{"compound": "PdAgTl2Cl6", "space_group": "Fm-3m", "system": "neutral Tl-on-Ag antisite, 40-atom cell", "method": "r2SCAN+SOC", "density of states within about 0.4 eV of the Fermi level [states/eV per atom]": 0.233}
{"compound": "AuSrF4", "space_group": "#140", "system": "Au_Sr^{0} center, 24-atom cell", "method": "vdW-DF3-opt1", "density of states within about 0.4 eV of the Fermi level [states/eV per atom]": 0.436}
{"compound": "ordered Ge0.5Si6.5C", "space_group": "#8", "method": "HSE12s", "density of states within about 0.4 eV of the Fermi level [states/eV per atom]": 0.047}
{"compound": "Zr5CN4", "space_group": "Immm", "method": "hybrid DFT (HSE06)", "density of states within about 0.4 eV of the Fermi level [states/eV per atom]": 0.264}
{"compound": "titanium monoboride", "space_group": "#62", "system": "F_B center, 1 in 16", "method": "hybrid DFT (HSE06)", "density of states within about 0.4 eV of the Fermi level [states/eV per atom]": 0.348}
{"compound": "MnPd14Ga", "space_group": "P4/mmm", "system": "neutral H interstitial, 32-atom cell", "method": "DFT-LDA", "density of states within about 0.4 eV of the Fermi level [states/eV per atom]": 1.178, "spin polarisation near the Fermi level [%]": 4.30, "net spin moment of the cell [μB]": 9.905, "largest spin moment on one atom [μB]": 3.717}
{"compound": "1T-titanium(IV) telluride", "space_group": "#164", "system": "In_Ti center, 1 in 9", "method": "LDA (VWN)", "density of states within about 0.4 eV of the Fermi level [states/eV per atom]": 0.564}
{"compound": "Ni3Pt2Y", "space_group": "#191", "method": "hybrid DFT (HSE06)", "density of states within about 0.4 eV of the Fermi level [states/eV per atom]": 0.390}
{"compound": "Ge4C", "space_group": "#2", "system": "As_Ge center (site 4 of 4), 1 in 24", "method": "GFN1-xTB (tight binding)", "density of states within about 0.4 eV of the Fermi level [states/eV per atom]": 0.203}
{"compound": "MgCo6AsP3", "space_group": "P-6m2", "method": "rev-vdW-DF2", "density of states within about 0.4 eV of the Fermi level [states/eV per atom]": 0.630}
{"compound": "Nb5B2As", "space_group": "#69", "system": "v_As^{0} center, 32-atom cell", "method": "DFT (r2SCAN)", "density of states within about 0.4 eV of the Fermi level [states/eV per atom]": 0.437}
{"compound": "L12 Fe3Ge", "expt.": "ordered moment = 2.2 μB (for Fe, by magnetisation measurements)", "method": "LDA (VWN)", "density of states within about 0.4 eV of the Fermi level [states/eV per atom]": 1.069, "spin polarisation near the Fermi level [%]": -55.34, "largest spin moment on one atom [μB]": 2.153}